Computed values

When an In-for-Al substitution (In_Al) in Al1 Cu1 Ti1 in Imma (1 in 12) is calculated with r2SCAN+D3(BJ), the density of states within about 0.4 eV of the Fermi level is 0.509 states/eV per atom, the spin polarisation near the Fermi level is -0.25 %, the net spin moment of the cell is 15.86 μB and the largest spin moment on one atom is 1.089 μB.

We ran DFT-r2SCAN on a neutral vanadium self-interstitial in Ag1 Te8 V4 in I-4m2 (26-atom cell) and found that its largest shift of a host atom is 0.243 Å.

We ran SCAN on ordered BeGe0.5Si0.5AsP in P1 and found that its formation energy is -0.3 eV per atom.

We ran DFT (LDA) on Ag2 Au1 Sr1 in R3m and found that its density of states within about 0.2 eV of the Fermi level is 0.333 states/eV per atom, its mean Fermi velocity is 8.032 10⁵ m/s, its shear modulus (Hill average) is 27.21 GPa, its Young's modulus (Hill average) is 71.31 GPa, its elastic constant C11 is 136.4 GPa and its elastic constant C12 is 63.14 GPa.

When Br6 Ca1 Pb2 in C2/m is calculated with GW (G0W0@r2SCAN), the theoretical band gap is 4.6 eV.

When a Mn-for-Cu substitution (Mn_Cu) in Cu3 Ti1 in P63/mmc (1 in 18) is calculated with DFT-PBEsol, the substitution energy is -0.4 eV.

We ran DFT-PBEsol on the ordered Mg0.4Zn0.6S0.8Se0.2 (010) surface in Imm2 (7.8 Å film) and found that its electron affinity is 3.7 eV.

We ran DFT (LDA) on the Cr1 Ru2 Zn1 (110) surface in P4/mmm (8.1 Å film) and found that its work function is 5.1 eV.

When In1 P1 Sr1 in P4/nmm is calculated with DFT-PBEsol, the volume is 28 Å³ per atom.

When an Au-for-Cu substitution (Au_Cu) in Ag1 Co2 Cu1 in I4/mmm (1 in 9) is calculated with DFT-r2SCAN, the density of states within about 0.4 eV of the Fermi level is 0.594 states/eV per atom, the spin polarisation near the Fermi level is -55.89 %, the net spin moment of the cell is 33.33 μB and the largest spin moment on one atom is 1.965 μB.

We ran DFT-PBEsol on the (100) surface of Ru2CoAl3 in P4/nmm (10.4 Å film) and found that its mean distance to the nearest neighbour is 2.508 Å, its distance between the film's outermost nuclei is 8.329 Å and its shortest distance between two atoms is 2.449 Å.

When HfTaCrN3 in C2/m is calculated with DFT-r2SCAN, the magnetic moment is 0.4 μB per atom.

When a Cd-for-Au substitution (Cd_Au) in antiperovskite rubidium auride oxide in Pm-3m (1 in 7) is calculated with DFT-r2SCAN, the lattice constant a is 5.525 Å, the mean distance from the doped site to its 12 nearest neighbours is 4.067 Å and the change in volume per atom is 0.901 %.

We ran DFT-r2SCAN on the Sc6 Si1 Sn2 (10-10) surface in P-62m (6.6 Å film) and found that its surface energy is 1.4 J/m².

When Ca1 Pb4 Se3 Te2 in Cm is calculated with SG4 (remark: doubtful), the hole mass (harmonic mean over directions) is 0.245 m_e.

When a neutral Pt vacancy in PtCu6Zn in P4/mmm (32-atom cell) is calculated with DFT-r2SCAN, the density of states within about 0.4 eV of the Fermi level is 0.310 states/eV per atom.

When a 2D form of Pt3 S3 Se7 V2 in Cm (1 layer) is calculated with HSE06+D3(BJ) (remark: doubtful: it includes the strain energy of another functional's geometry), the formation energy is -0.5 eV per atom.

We ran DFT-HSE06 on rutile magnesium difluoride in P42/mnm and found that its theoretical smallest direct gap is 9.395 eV. As measured, MgF2 (P42/mnm) has a band gap of 12.4 eV (reflectance).

We ran PET-OMat-S (machine-learned potential) on a neutral Cu vacancy in SrCuAs in I41md (54-atom cell, from the pure elements) and found that its formation energy is 0.3 eV.

When a neutral N interstitial in CaNi8 in I4/mmm (27-atom cell, from the pure elements) is calculated with DFT-PBEsol, the formation energy is -0.5 eV.

We ran DFT-PBEsol on a neutral missing Ge atom (v_Ge) (next to 4 Sn) in ordered Sn0.375Ge0.625 in P-4m2 (32-atom cell, Sn-rich) and found that its formation energy is 1.4 eV.

When the Ca1 Nb1 Rh2 (110) surface in P4/mmm (6.7 Å film) is calculated with DFT-r2SCAN, the surface energy is 1.4 J/m².

We ran DFT-PBEsol on a vanadium-for-Ta substitution (8-fold site) in Al3 Ta4 in P6/mmm (1 in 16) and found that its density of states within about 0.4 eV of the Fermi level is 0.761 states/eV per atom.

When Sc substituting for Al in gamma-TiAl in P4/mmm (1 in 16) is calculated with DFT-r2SCAN, the density of states within about 0.4 eV of the Fermi level is 0.874 states/eV per atom.